DFT results

Within rev-vdW-DF2, alpha-PbO2-type tin dioxide is found to have a mean atomic volume of 12.5 A^3/atom. Experimentally, SnO2 (P42/mnm) has a volume of 11.92 Å³/atom (diffraction).